1. ordered Sc0.5Al0.5N (space group No. 8): r2SCAN+D3(BJ) formation energy -1.78 eV per atom
2. Ge2SiC (space group No. 187): LDA volume 20.5 Å³ per atom
3. barium metal (space group No. 191): LDA volume 42.8 Å³ per atom; vs expt.: Ba (Im-3m): volume 62.50 Å³/atom (5 K, diffraction)
4. CaHgSn2 (space group P4/mmm): PBEsol+D3(BJ) (remark: doubtful: it includes the strain energy of another functional's geometry) formation energy -0.49 eV per atom
5. CdMnTi2O6 (space group No. 148), R-3 order with 0% unlike pairs: GGA-PBE (remark: not the ground state) formation energy -2.34 eV per atom
6. Hf2Ti2C3N (space group No. 160): PET-MAD-S 1.6 (machine-learned potential) formation energy -1.33 eV per atom
7. Ba2NbTiO6 (space group No. 123), +2.25% shear strain between [100] and [001]: GGA-PBEsol lowest optical phonon at the zone centre (negative if imaginary) 95.79 cm⁻¹
8. Pb3ZrTi2O9 (space group No. 99), +2% biaxial strain in the (001) plane, other dimensions held: GGA-PBEsol hole mass (harmonic mean over directions) 0.553 m_e, energy relative to the unstrained cell 9.563 meV/atom, mean in-plane stress, positive in tension 5.977 GPa
9. Hf3Ge2 (space group No. 127), -1% biaxial strain in the (110) plane: r²SCAN lattice constant a 7.106 Å, lattice constant c 3.665 Å, density 12.22 g/cm³, mean distance to the nearest neighbour 2.689 Å, shortest distance from Ge to its first shell of neighbours 2.600 Å, longest distance from Ge to its first shell of neighbours 2.834 Å; vs expt.: unstrained Hf3Ge2 (U3Si2 type, P4/mbm): a = 7.06, c = 3.72 Å
10. 3C-SiC (space group F-43m): Tersoff (force field) shear modulus (Hill average) 181.4 GPa, Young's modulus (Hill average) 428.6 GPa, energy relative to the P63mc structure 0.00 meV/atom, Poisson's ratio (Hill average) 0.181, Vickers hardness (empirical estimate) 27.39 GPa, longitudinal speed of sound in a polycrystal 12.04 km/s; vs expt.: shear modulus 192 GPa (zinc blende (3C, beta), quoted earlier experiment), Young's modulus 400 GPa (β, ceramic), Poisson's ratio 0.17 (3C, 298 K, isotropic aggregate average from single-crystal elastic constants), Knoop hardness 2540 kgf/mm² (beta, CVD, 500 g load), longitudinal speed of sound 11.2 km/s (cubic)
11. ordered Mo0.5W0.5S2, 2D sheet: GGA-PBE ionization energy 5.80 eV
12. PdNiGeSi (space group No. 25), at 4.5 GPa: PET-OMat-S (machine-learned potential) volume 13.5 Å³ per atom